| compound | symmetry | case | method | Debye temperature derived from elastic moduli [K] | experimental value |
|---|---|---|---|---|---|
| B2 ruthenium monoaluminide | Pm-3m | - | PW91 | 510.3 | - |
| GaAl2P3 | P3m1 | - | PBEsol | 489.1 | - |
| LiPt | P-6m2 | - | PBEsol | 300.6 | - |
| zinc-blende CdS | F-43m | - | Stillinger-Weber (force field) | 331.6 | CdS (wurtzite, P63mc): Debye temperature = 219.32 K (from elastic constants) |
| TiW2 | I4/mmm | - | r2SCAN | 243.1 | - |
| zinc silicon nitride (ZnSiN2) | P3m1 | - | PBEsol | 672.6 | - |
| TiTaIr2 | P4/mmm | - | PBEsol | 342.8 | - |
| CaPbSe2 | P4/mmm | - | PBEsol | 241.5 | - |
| wurtzite zinc(II) oxide | P63mc | 6 GPa | PBEsol | 360.1 | ZnO (wurtzite, P63mc) at ambient pressure: Debye temperature = 416 K (extrapolated to 0 K) |
| wolframite-type scandium orthotantalate | P2/c | - | PBEsol | 483.2 | - |
| Na4BrF3 | Pm-3m | - | PBEsol | 346.6 | - |
| In2BP3 | I-4m2 | - | PBE+D3 | 357.9 | - |
| CuIr | P4/mmm | - | PBEsol | 318.8 | - |
| rocksalt yttrium monosulphide | - | - | r2SCAN | 387.4 | Debye temperature = 387 K (NaCl structure, from elastic constants, from measured elastic constants) |
| hcp scandium | P63/mmc | - | r2SCAN | 346.9 | Debye temperature = 360 K (hcp) |
| YCu | Pm-3m | - | PBEsol | 300.6 | YCu (Pnma): Debye temperature = 260 K (calorimetric, calorimetry 2-80 K) |